Ti4BN2(31-1) slab [C2/m] | r²SCAN | surface energy per unit area 1.78 J/m^2
In2GeSe [I-42d] | HSE | calculated minimum direct band gap 0.49 eV
η-carbide-type Ti4Ni2O | r²SCAN | density 6.01 g cm⁻³ | signed distance to the hull of all other phases (positive above) -66 meV/atom | cohesive energy of the solid 5.56 eV atom⁻¹ | density of states at the Fermi energy 0.64 per eV per atom
InAsTe2 [R-3m] | r²SCAN+rVV10 | mean atomic volume 28.1 Å^3/atom
In7AlAs8 [F-43m] | r²SCAN | G 30 GPa | Young's modulus 78 GPa
Mo6Ni7(11-26) slab [R-3m] | r²SCAN | WF 4.58 eV
CaMg6Zn2 [P4/mmm] | r²SCAN | formation energy per atom -0.10 eV atom⁻¹
CuSn12Si16P3 [P1], start: HSE06 | GW (G₀W₀@HSE06) | calculated band gap 0.37 eV
α-GaO(OH) | r²SCAN (remark: no self-trapped carrier was found) | stabilization energy due to electron self-trapping 0.00 eV
L12 ScIn3 [Pm-3m] | LDA | mean atomic volume 21.2 Å^3/atom; vs lab value: volume = 22.18 Å³/atom (diffraction)
ordered Mg0.6Hg0.4Se [C2] | the study of doping limits (r²SCAN+rVV10, against HSE06's band edges) | p-type doping limit above the VBM 0.32 eV | depth of the n-type pinning level below the bottom of the conduction band -0.13 eV
La3Mg4Si4 [Immm] | r²SCAN | G 46 GPa | Young's modulus 112 GPa
La3Ni2Si3 [Cmcm] | r²SCAN | G 25 GPa | Young's modulus 67 GPa
HfZr4N [C2/c] | r²SCAN | formation energy per atom -0.67 eV atom⁻¹
Li2BaS2 [P-3m1] | an estimate of Ce³⁺'s light (PBEsol ΔSCF and a learned potential's force constants, scaled to measurement) | predicted energy of the 5d–4f luminescence of Ce³⁺ 2.68 eV
Bi4SiTe7 [P-3m1] | r²SCAN+rVV10 | magnetic moment 0.00 μ_B/atom
CaTaO2N [Pmc2_1] | HSE | formation energy per atom -2.48 eV atom⁻¹
A15 Mo3Ga(110) slab [Pm-3n] | r²SCAN | surface energy per unit area 2.86 J/m^2
CaGa2Te4(011) slab [Cccm] | r²SCAN | surface energy per unit area 0.18 J/m^2
Zr6As2O(001) slab [C2/m], sites: 1 | RPA, on RPBE's structures | H adsorption energy (RPA) -1.31 eV
Tb16WP15 [Im-3m] | r²SCAN (remark: 4f moments left out) | magnetic moment 0.00 μ_B/atom
CaGa2Se4 [Fddd], (001) surface | r²SCAN | surface energy per unit area 0.40 J/m^2
VGe(110) slab [P2_13] | r²SCAN | WF 4.80 eV
Ti3Re2Ag [P4/mmm] | r²SCAN+rVV10 | formation energy per atom -0.31 eV atom⁻¹